First-principles data

1. K₂GeBr₆ (space group I4/m, No. 87): PBEsol (remark: doubtful) directional harmonic mean hole mass ⟨1/mh*⟩⁻¹ 1.308 m₀
2. chalcopyrite zinc germanium arsenide, at 2 GPa: HSE06 volume 22 Å^3/atom [measured: ZnGeAs2 (I-42d) at ambient pressure: volume 22.40 Å³/atom (diffraction)]
3. Sc₄AgZn₂In (space group R3̄m, No. 166): PBEsol average DOS within approximately ±0.2 eV of the Fermi level 0.884 states/eV per atom
4. In4GaSb5 (space group R-3m): EV93 average DOS within approximately ±0.2 eV of the Fermi level 0.599 states/eV per atom
5. sodium chromate (space group R3̄, No. 148), (0001)-plane biaxial strain: +0.5%: PET-OMat-S (machine-learned potential) volume 17 Å^3/atom [measured: unstrained Na2CrO4 (Cmcm): volume 13.84 Å³/atom (diffraction)]
6. Sn9Si7 (space group P3m1), -1.5% biaxial strain in the (0001) plane: HSE06 computed band gap Eg 0.0 eV
7. CsK₅P₂ (space group P3m1, No. 156): PBEsol (remark: without LO-TO splitting) highest Γ-point phonon frequency 168 cm-1
8. Cr₅Ir (space group P4/mmm, No. 123), (100)-plane biaxial strain: -3%: r2SCAN (remark: doubtful) cell parameter along the c axis 8.782 Å, volumetric mass density 9.718 g/cm³, average nearest-neighbor distance ⟨dNN⟩ 2.539 Å, minimum distance from Ir to its nearest neighbors 2.612 Å, largest Ir–ligand distance in the first coordination shell 3.063 Å, out-of-plane strain ε⊥ for the (100) orientation 3.414 %
9. PbSe₃ (space group P2₁/m, No. 11): vdW-DF2 volume 34 Å^3/atom
10. NaH2I (space group P21/m): PET-MAD-S 1.6+D3(BJ) (machine-learned potential) (remark: doubtful) volume 23 Å^3/atom
11. SrCa3MgIn3 (space group R-3m), R-3m order with 50% unlike pairs: SevenNet-0 (machine-learned potential) shear sound speed (polycrystalline) 1.574 km s⁻¹, Debye temperature from elastic wave velocities 168.9 K
12. Mn₂Hg₂STe₃ (space group R3m, No. 160): SevenNet-l3i5 (machine-learned potential) (remark: not the ground state) bulk modulus K 39 GPa
13. Ag₄Pt₄Bi (space group I4/mmm, No. 139): HSE06 computed band gap Eg 0.0 eV
14. Ca₃Ag₂Sn₂As₄ (space group P3̄m1, No. 164): r2SCAN+rVV10 lattice parameter a 4.328 Å, cell parameter along the c axis 17.11 Å, volumetric mass density 5.223 g/cm³, average nearest-neighbor distance ⟨dNN⟩ 2.791 Å, minimum distance from Ag to its nearest neighbors 2.500 Å, largest Ag–ligand distance in the first coordination shell 2.500 Å
15. BeAg₂SnTe₄ (space group Ama2, No. 40): MACE-MPA-0 (machine-learned potential) bulk modulus K 39 GPa
16. Cs2AgIrCl6 (space group Fm-3m): SevenNet-l3i5 (machine-learned potential) modulus of rigidity (Hill average) 9.21 GPa, aggregate Young's modulus Y (VRH) 24.99 GPa, second-order elastic constant C11 38.73 GPa, second-order elastic constant C12 24.40 GPa, second-order elastic constant C44 10.89 GPa, ν_VRH 0.357